{"compound": "Pd", "space_group": "Fm-3m", "observed": "C11 234.1 GPa, C12 176.1 GPa (fcc), C44 71.7 GPa (single crystal)", "method": "GFN1-xTB (tight binding)", "stiffness matrix element C11 [GPa]": 148.7, "stiffness matrix element C12 [GPa]": 150.2, "stiffness matrix element C44 [GPa]": 17.32}
{"compound": "orthorhombic lead(II) selenide", "space_group": "Cmcm", "observed": "PbSe (Fm-3m): density 8.1 g/cm³ (300 K)", "method": "rev-vdW-DF2", "lattice parameter a [angstrom]": 4.282, "b-axis length [angstrom]": 11.99, "c lattice constant [angstrom]": 4.473, "density ρ [g/cm^3]": 8.280, "mean nearest-neighbour distance [angstrom]": 2.846, "shortest center-to-vertex distance in the Pb coordination polyhedron [angstrom]": 2.846}
{"compound": "VSnSe₄", "system": "nanosheet, uniaxial strain of +2% parallel to the shortest primitive vector, no Poisson relaxation", "method": "PET-OMat-S (machine-learned potential)", "elastic strain energy [meV/atom]": 2.236, "uniaxial stress (tension positive) [N/m]": 0.875}
{"compound": "trigonal CdZn₂S₂Se", "space_group": "P3m1", "method": "PBEsol+D3(BJ)", "hole effective mass m_h* harmonically averaged over directions [mₑ]": 0.282}
{"compound": "tetragonal Al₂VO₅", "space_group": "I4₁/amd", "method": "PBE+U", "ΔH_f [eV/atom]": -2.93}
{"compound": "monoclinic tellurium", "space_group": "C2/m", "method": "r2SCAN+rVV10", "⟨v_F⟩ [10⁵ m/s]": 5.600}
{"compound": "NbWS₃Se", "system": "nanosheet", "method": "PBE", "electronic density of states near the Fermi level (within about 0.2 eV) [states/eV per atom]": 0.523}
{"compound": "TaSi2CGe2", "space_group": "Cm", "method": "PET-OMAD-S (machine-learned potential)", "bulk modulus [GPa]": 114}
{"compound": "CdCl2-type NiCl2", "space_group": "R-3m", "system": "+1% biaxial strain in the (0001) plane", "observed": "unstrained NiCl2 (R-3m): volume 20.31 Å³/atom (diffraction)", "method": "LDA", "cell volume per atom [Å3/atom]": 18.0}
{"compound": "OsIrS4", "space_group": "P2/m", "system": "at 1.5 GPa", "method": "r2SCAN", "calculated band gap [eV]": 0.00}
{"compound": "WC-type molybdenum monocarbide", "observed": "formation enthalpy -8.4 kJ/mol (simple hexagonal, 298 K)", "method": "PET-OMAD-S (machine-learned potential)", "ΔH_f [eV/atom]": -0.22}
{"compound": "orthorhombic SrBaZr₂O₆", "space_group": "Pmm2", "method": "PBEsol", "density ρ [g/cm^3]": 5.789, "mean nearest-neighbour distance [angstrom]": 2.217, "lattice parameter a [angstrom]": 4.160, "b-axis length [angstrom]": 8.315, "c lattice constant [angstrom]": 4.174, "average Ba-site bond length (4 nearest neighbors) [angstrom]": 2.916}
{"compound": "orthorhombic HfZrTi₂O₈", "space_group": "C222", "method": "SevenNet-0 (machine-learned potential)", "cell volume per atom [Å3/atom]": 13.2}
{"compound": "trigonal ordered W₀.₅Mo₀.₅N", "space_group": "P3m1", "method": "PBE", "cell volume per atom [Å3/atom]": 10.2}
{"compound": "monoclinic Li₃SbNi₂O₆", "space_group": "C2/c", "method": "PBEsol", "remark": "doubtful: it includes the strain energy of another functional's geometry", "ΔH_f [eV/atom]": -1.35}
{"compound": "SrPbTi2O6", "space_group": "I-42m", "system": "-0.5% biaxial strain in the (001) plane", "method": "PET-OMAD-S (machine-learned potential)", "cell volume per atom [Å3/atom]": 11.8}
{"compound": "hexagonal ScAuGa", "space_group": "P6₃mc", "system": "biaxial ε_∥ = +1.6%, (0001) plane", "method": "AM05", "electronic density of states near the Fermi level (within about 0.2 eV) [states/eV per atom]": 0.694}
{"compound": "trigonal ordered Mg₀.₂₅Zn₀.₇₅O", "space_group": "P3m1", "system": "biaxial ε_∥ = +1%, (0001) plane", "method": "r2SCAN", "(0001) out-of-plane strain [%]": -1.079}
{"compound": "Sc2InGaO6", "space_group": "R3", "system": "+1.5% biaxial strain in the (0001) plane, other dimensions held", "method": "PBE", "remark": "doubtful", "hole effective mass m_h* harmonically averaged over directions [mₑ]": 2.936}
{"compound": "orthorhombic BaPbHf₂O₆", "space_group": "Pmm2", "method": "HSE06", "calculated band gap [eV]": 4.93}
{"compound": "wurtzite boron arsenide", "space_group": "P6₃mc", "observed": "BAs (F-43m): volume 13.63 Å³/atom (diffraction)", "method": "PBE", "cell volume per atom [Å3/atom]": 13.9}
{"compound": "cubic ordered Sn₀.₇₅Si₀.₂₅C", "space_group": "P-43m", "system": "biaxial ε_∥ = -2.4%, (001) plane", "method": "PET-OMat-S (machine-learned potential)", "cell volume per atom [Å3/atom]": 14.3}
{"compound": "Ni", "space_group": "Fm-3m", "observed": "bulk modulus 177 GPa (polycrystal, 293 K, soft)", "method": "LDA", "bulk modulus [GPa]": 257}
{"compound": "cubic CuNi₄FeS₈", "space_group": "F-43m", "method": "LDA", "electronic density of states near the Fermi level (within about 0.4 eV) [states/eV per atom]": 0.578}
{"compound": "tetragonal KLaSn₂O₆", "space_group": "P4/mmm", "system": "biaxial ε_∥ = +2.4%, (001) plane", "method": "RPBE+D3", "calculated smallest direct gap [eV]": 1.451}
{"compound": "tetragonal ordered AlAs₀.₅Sb₀.₅", "space_group": "P-4m2", "method": "PET-OMAD-S+D3(BJ) (machine-learned potential)", "ΔH_f [eV/atom]": -0.17}
{"compound": "rhombohedral CrNbC₂", "space_group": "R-3m", "method": "rSCAN", "cell volume per atom [Å3/atom]": 10.2}
{"compound": "tetragonal zirconium germanate", "space_group": "I-4m2", "method": "PBE", "G_H [GPa]": 50.99, "E_VRH [GPa]": 138.2, "stiffness matrix element C11 [GPa]": 272.4, "stiffness matrix element C12 [GPa]": 87.54, "stiffness matrix element C13 [GPa]": 121.4}
{"compound": "tetragonal SRO", "space_group": "I4/mcm", "observed": "SrRuO3 (Pnma): ordered moment 1.4 μB (for Ru, neutron powder diffraction)", "method": "PBEsol", "electronic density of states near the Fermi level (within about 0.2 eV) [states/eV per atom]": 1.114, "highest spin moment of any atom [Bohr magnetons]": 0.000}
{"compound": "hexagonal Co₂PBr", "space_group": "P-6m2", "system": "biaxial ε_∥ = -1%, (0001) plane", "method": "PBEsol", "remark": "doubtful", "electronic density of states near the Fermi level (within about 0.2 eV) [states/eV per atom]": 0.473}
{"compound": "wurtzite cadmium telluride", "space_group": "P6₃mc", "observed": "CdTe (F-43m): highest zone-centre phonon 141 cm⁻¹ (Raman scattering)", "method": "Stillinger-Weber (force field)", "remark": "without LO-TO splitting", "maximum zone-center phonon frequency (no LO-TO splitting) [1/cm]": 204}
{"compound": "rhombohedral CuTlO₂", "space_group": "R-3m", "method": "rVV10+U", "cell volume per atom [Å3/atom]": 16.1}